Calculated properties

Crystal & Space group & Case & Method & Remark & Result & expt. \\
\hline
selenious anhydride (SeO2) & C2/c & - & DD-RSH-CAM & - & theoretical band gap E_g 5.1 eV & - \\
Sr4AuZn3 & Pmm2 & (001) plane strained biaxially by -1% & PET-MAD-S 1.6 (machine-learned potential) & - & strain-induced change in total energy 0.411 meV/atom; mean in-plane stress (negative in compression) -0.066 GPa & - \\
ZrTiSiGe & Pmmm & - & MACE-MPA-0 (machine-learned potential) & - & mean atomic volume 17 Å³ per atom & - \\
CsBaH3 & Pm-3m & - & r2SCAN & - & CBM effective mass 0.51 m_0 & - \\
Ta2Mn2Cr3Ru & Pmmm & on the lattice of Mn2V2Cr3Ru & PBEsol & - & net magnetic moment μ 0.2 μB/atom & - \\
BaSr3Zr4O12 & Amm2 & - & LAK & doubtful & reciprocal of the direction-averaged inverse hole effective mass 2.036 m_0 & - \\
C14H14N4O6 & P-1 & under 4.5 GPa pressure & r2SCAN+D3(BJ) & - & lattice constant a 3.319 Å; b lattice parameter 7.205 Å; c 12.12 Å; mass density 1.948 g/cm3; nearest-neighbor distance averaged over all atoms 1.130 Å; shortest H nearest-neighbour distance 1.017 Å & C14H14N4O6 (P-1): a = 3.671, b = 7.603, c = 12.478 Å (single crystal, 100 K, single-crystal X-ray diffraction, on the paper's own axes) \\
Fe4Pd3 & I4/mmm & - & EAM (force field) & - & elastic stiffness constant C44 91.48 GPa; VRH Poisson's ratio 0.388; speed of sound (longitudinal, polycrystalline) 4.550 km s⁻¹; polycrystalline shear wave velocity 1.948 km s⁻¹; Θ_D (elastic) 278.2 K & - \\
ordered Cs0.5Rb0.5O & C2/c & - & GW (G0W0 from r2SCAN) & - & theoretical band gap E_g 3.7 eV & - \\
Li3Ag2Cu & Amm2 & (001) plane strained biaxially by -3% & r2SCAN+rVV10 & - & average DOS within approximately ±0.2 eV of the Fermi level 0.305 states/eV per atom; mean in-plane stress (negative in compression) -2.790 GPa & - \\
WMoAs2Br2 & P3m1 & -2% biaxial strain in the (0001) plane & rev-vdW-DF2 & - & mean atomic volume 20 Å³ per atom & - \\
MnCuZn6 & P4/mmm & (001) plane strained biaxially by +1% & PET-OMat-S (machine-learned potential) & - & strain-induced change in total energy 0.697 meV/atom; mean in-plane stress (negative in compression) 0.986 GPa & - \\
CrB-type scandium monosilicide & - & under 8 GPa pressure & HSEsol & - & theoretical band gap E_g 0.0 eV & ScSi (Cmcm) at ambient pressure: band gap 0 eV (metallic, no gap) \\
BSiAsN4 & R3 & - & HSE06 & - & mass density 3.143 g/cm3; nearest-neighbor distance averaged over all atoms 1.523 Å; lattice constant a 4.689 Å; c 14.14 Å; average nearest-neighbor distance at the 4-coordinate As site 1.769 Å & - \\
Ca2CoNi3 & C2/m & +1.2% uniaxial strain along [010] & HSE06 & - & average DOS within approximately ±0.4 eV of the Fermi level 0.325 states/eV per atom; spin polarization around the Fermi energy -19.23 %; maximum local spin moment 1.915 μ_B & - \\
SnGeO3 & P21/m & - & rSCAN & doubtful & CBM effective mass 0.49 m_0 & - \\
AuIn2 & Fm-3m & +3% biaxial strain parallel to (110), zero out-of-plane strain & HISS+SOC & - & theoretical band gap E_g 0.0 eV & unstrained AuIn2 (Fm-3m): band gap 0 eV (a metal, no gap) \\
In2Ga3P5 & Cm & -1.2% uniaxial strain along [010] & PBEsol & - & reciprocal of the direction-averaged inverse hole effective mass 0.183 m_0; strain-induced change in total energy 1.179 meV/atom; axial stress under uniaxial loading (tensile positive) -1.385 GPa & - \\
Ru3Co3Ni & I4mm & - & PBEsol & - & lattice constant a 2.578 Å; c 24.58 Å; mass density 10.95 g/cm3; nearest-neighbor distance averaged over all atoms 2.488 Å; shortest Ru nearest-neighbour distance 2.522 Å; longest Ru–neighbour distance in the first coordination sphere 2.655 Å & - \\
C10H4Cl2N4S4 & P21/c & - & PET-OMat-S+D3(BJ) (machine-learned potential) & - & mean atomic volume 14 Å³ per atom & volume 14.43 Å³/atom (293 K, diffraction) \\
calcium titanium sulfide (CaTiS3) & Pm-3m & - & r2SCAN+rVV10 & - & average DOS within approximately ±0.2 eV of the Fermi level 0.228 states/eV per atom & - \\
columbite-type tin(IV) oxide & - & (100) plane strained biaxially by -1.5% & r2SCAN & doubtful & reciprocal of the direction-averaged inverse hole effective mass 1.595 m_0 & - \\
HgZnSeTe & P3m1 & - & SevenNet-0 (machine-learned potential) & without LO-TO splitting & highest optical phonon frequency at Γ 167 cm⁻¹ & - \\
Nb6WPd & I4/mmm & - & mBEEF & - & mean atomic volume 17 Å³ per atom & - \\
Ni2Cu7 & P-31m & - & r2SCAN+rVV10 & - & mean atomic volume 11 Å³ per atom & - \\
YTi2N3 & I4/mmm & (001) plane strained biaxially by -1% & TM & - & strain-induced change in total energy 4.267 meV/atom; mean in-plane stress (negative in compression) -5.578 GPa & - \\
Fe3Cd2B2 & Cmmm & - & r2SCAN & - & net magnetic moment μ 0.7 μB/atom & - \\
Cu2In & C2/m & - & r2SCAN & - & mean atomic volume 15 Å³ per atom & - \\
Sr2CoZnO2S2 & P3m1 & - & PBEsol+SOC & - & net magnetic moment μ 0.4 μB/atom & - \\
Zr2NiGeSi & C2/m & (001) plane strained biaxially by -1.2% & PBEsol & - & average DOS within approximately ±0.2 eV of the Fermi level 0.568 states/eV per atom; strain-induced change in total energy 4.034 meV/atom; mean in-plane stress (negative in compression) -3.591 GPa & - \\
Al2NbB4 & Immm & - & PET-MAD-S 1.6 (machine-learned potential) & - & lowest zone-center optical phonon frequency (negative if imaginary) 207.8 cm⁻¹ & - \\
Ag3In & I4/mmm & +1.6% uniaxial strain along [001], other dimensions held & BLYP & - & average DOS within approximately ±0.2 eV of the Fermi level 0.315 states/eV per atom; mean Fermi velocity ⟨v_F⟩ 11.64 10⁵ m/s; strain-induced change in total energy 1.192 meV/atom; axial stress under uniaxial loading (tensile positive) 1.076 GPa & - \\